Simulation summary

Task: estimate the AM05 result for Sn5SSe4 [C2/m] (at the lattice parameters of Pb5SSe4).
Answer: theoretical band gap 0.00 eV

Q: What does HISS give for Y3ScO6 [R-3] (uniaxially strained by +2% along [11-20])?
A: The theoretical band gap is 7.00 eV.

Q: What does hybrid DFT (HSE06) give for MgCdMn4Te6 [P3m1] (remark: not the ground state)?
A: The theoretical band gap is 1.85 eV.

Q: What does r2SCAN+rVV10 give for SrNiLiGa [R3m]?
A: The theoretical band gap is 0.00 eV.

Task: estimate the DD-RSH-CAM result for Pb2TeBr2 [R-3m].
Answer: theoretical band gap 2.50 eV

Q: What does TASK give for TaPO [P21/c] (remark: doubtful: so small a gap may close between the k-points)?
A: The theoretical band gap is 0.04 eV.

Q: What does DFT (LDA) give for InBiTe2 [R3m]?
A: The theoretical band gap is 0.38 eV.

Q: What does hybrid DFT (HSE06) give for Ba2AlTaO6 [P4/mmm]?
A: The theoretical band gap is 2.24 eV.

Q: What does DFT (PBEsol) give for hexagonal ZnS (uniaxially strained by -3% along [1-100])?
A: The theoretical band gap is 2.07 eV.
Experimentally, unstrained ZnS (2H, P63mc) has a band gap of 3.91 eV (2 K, gap at Gamma).

Task: estimate the r2SCAN+D3(BJ) result for ZnIn2Se4 [R3m].
Answer: theoretical band gap 0.34 eV
Experiment gives ZnIn2Se4 (thiogallate, I-4) a band gap of 1.74 eV (300 K, indirect, optical).

Task: estimate the GW (G0W0@r2SCAN) result for elpasolite Cs2NaYI6.
Answer: theoretical band gap 5.54 eV
When Cs2NaYI6 (P21/c) is measured, the optical gap is 3.65 eV (powder, diffuse reflectance).

Q: What does DD-RSH-CAM give for gamma-Ge2SiN4 (+1% equibiaxial strain in (111))?
A: The theoretical band gap is 3.50 eV.